Calculated properties

HfRh2P2 (P-3m1); DFT (PBEsol); near-Fermi-level density of states (DOS, window half-width ≈ 0.2 eV): 0.475 states/eV per atom
hexagonal dipalladium silicide; DFT (r2SCAN); near-Fermi-level density of states (DOS, window half-width ≈ 0.2 eV): 0.201 states/eV per atom
tetragonal Hf2RePt intermetallic (P4/mmm); hybrid DFT (HSE06); near-Fermi-level density of states (DOS, window half-width ≈ 0.2 eV): 0.362 states/eV per atom; mean carrier speed at the Fermi energy: 5.604 10⁵ m/s; ν_VRH: 0.305; aggregate compressional wave velocity V_P: 4.375 km s⁻¹; shear sound speed (polycrystalline): 2.316 km s⁻¹; Debye temperature from elastic wave velocities: 295.4 K
Mn2AlB2 MAB phase (Cmmm), +1.2% biaxial strain in the (100) plane; DFT (PBEsol); near-Fermi-level density of states (DOS, window half-width ≈ 0.2 eV): 0.528 states/eV per atom; spin polarization ratio near the Fermi energy: 36.46 %; maximum atom-resolved spin moment: 0.442 μ_B; total energy per atom referenced to zero strain: 2.830 meV atom⁻¹; half-trace of the in-plane stress tensor (compression negative): 4.117 GPa [lab value: unstrained Mn2AlB2 (Cmmm): ordered moment = 0.71 μB (for Mn, 1.6 K, neutron powder diffraction)]
cubic NbPt3 intermetallic (Pm-3m), +1.5% [001] uniaxial strain; DFT (PBEsol); near-Fermi-level density of states (DOS, window half-width ≈ 0.2 eV): 1.344 states/eV per atom; mean carrier speed at the Fermi energy: 2.532 10⁵ m/s; total energy per atom referenced to zero strain: 2.265 meV atom⁻¹; uniaxial normal stress (compression negative): 3.305 GPa
D022 VAl3 (I4/mmm), +1% biaxial strain in the (110) plane; DFT (r2SCAN); near-Fermi-level density of states (DOS, window half-width ≈ 0.2 eV): 0.217 states/eV per atom; mean carrier speed at the Fermi energy: 2.032 10⁵ m/s; total energy per atom referenced to zero strain: 2.965 meV atom⁻¹; half-trace of the in-plane stress tensor (compression negative): 3.321 GPa
tetragonal CuAuSn intermetallic (I4/mmm), +3.6% [100] uniaxial strain; PBEsol+D3(BJ); near-Fermi-level density of states (DOS, window half-width ≈ 0.2 eV): 0.311 states/eV per atom
cubic molybdenum manganese sulfide (MoMn3S4) (P-43m); DFT (r2SCAN) (remark: doubtful); near-Fermi-level density of states (DOS, window half-width ≈ 0.2 eV): 0.549 states/eV per atom; spin polarization ratio near the Fermi energy: -100 %; maximum atom-resolved spin moment: 3.985 μ_B
TaW2S4Se2 (P3m1); HSE03; near-Fermi-level density of states (DOS, window half-width ≈ 0.2 eV): 0.210 states/eV per atom
AlBSb2 (R3m), +0.75% biaxial strain in the (10-10) plane; BLYP; near-Fermi-level density of states (DOS, window half-width ≈ 0.2 eV): 0.027 states/eV per atom
stannite copper manganese tin sulfide (I-42m), -0.5% [001] uniaxial strain; DFT (PBEsol); near-Fermi-level density of states (DOS, window half-width ≈ 0.2 eV): 0.157 states/eV per atom; spin polarization ratio near the Fermi energy: 26.52 %; maximum atom-resolved spin moment: 3.985 μ_B; total energy per atom referenced to zero strain: 0.081 meV atom⁻¹; uniaxial normal stress (compression negative): -0.221 GPa [lab value: unstrained Cu2MnSnS4 (I-42m): ordered moment = 4.28 μB (single crystal, for Mn, 2 K, single-crystal neutron diffraction)]
hexagonal yttrium tin carbide (Y2SnC) (P63/mmc), -3.6% [11-20] uniaxial strain; DFT (PBEsol); near-Fermi-level density of states (DOS, window half-width ≈ 0.2 eV): 0.405 states/eV per atom; total energy per atom referenced to zero strain: 13.17 meV atom⁻¹; uniaxial normal stress (compression negative): -5.273 GPa
Cd2Pb2Sb3P (C2), on the lattice of Cd2Ge2Sb3P; hybrid DFT (HSE06); near-Fermi-level density of states (DOS, window half-width ≈ 0.2 eV): 0.357 states/eV per atom
rhombohedral tantalum molybdenum nitride (TaMo2N3) (R32); SCAN; near-Fermi-level density of states (DOS, window half-width ≈ 0.2 eV): 0.496 states/eV per atom
orthorhombic aluminum bismuth sulfide (AlBiS) (Cmc21), -3% biaxial strain parallel to (001); vdW-DF; near-Fermi-level density of states (DOS, window half-width ≈ 0.2 eV): 0.147 states/eV per atom; half-trace of the in-plane stress tensor (compression negative): -2.741 GPa
tetragonal Ti3Fe4Ga intermetallic (P4/mmm); hybrid DFT (HSE06) (remark: doubtful); near-Fermi-level density of states (DOS, window half-width ≈ 0.2 eV): 0.260 states/eV per atom
Cr4Cu2CN (Pmm2); DFT (r2SCAN) (remark: doubtful); near-Fermi-level density of states (DOS, window half-width ≈ 0.2 eV): 0.706 states/eV per atom; spin polarization ratio near the Fermi energy: -14.96 %; maximum atom-resolved spin moment: 2.405 μ_B
cubic scandium indium nitride (Sc6In2N) (Fm-3m), -1.5% biaxial strain parallel to (111); r²SCAN-L; near-Fermi-level density of states (DOS, window half-width ≈ 0.2 eV): 1.008 states/eV per atom; total energy per atom referenced to zero strain: 6.143 meV atom⁻¹; half-trace of the in-plane stress tensor (compression negative): -2.969 GPa
YRh2Zn3 (P6/mmm); hybrid DFT (HSE06); near-Fermi-level density of states (DOS, window half-width ≈ 0.2 eV): 0.438 states/eV per atom
trigonal lanthanum zirconium cobalt germanide (LaZrCo2Ge2) (P-3m1); vdW-DF2; near-Fermi-level density of states (DOS, window half-width ≈ 0.2 eV): 0.725 states/eV per atom
tetragonal Rh3Ir5 intermetallic (I-4m2), at the lattice parameters of Rh3Pt5; DFT (r2SCAN); near-Fermi-level density of states (DOS, window half-width ≈ 0.2 eV): 1.106 states/eV per atom
monoclinic cobalt titanium silicide (CoTi2Si2) (C2/m); DFT (r2SCAN); near-Fermi-level density of states (DOS, window half-width ≈ 0.2 eV): 0.723 states/eV per atom
Zr2AuGa3 (R-3m), +1.2% biaxial strain in the (11-20) plane; MGGAC; near-Fermi-level density of states (DOS, window half-width ≈ 0.2 eV): 0.494 states/eV per atom
monoclinic Ag4CuNiSn2 intermetallic (Pm); DFT (r2SCAN); near-Fermi-level density of states (DOS, window half-width ≈ 0.2 eV): 0.339 states/eV per atom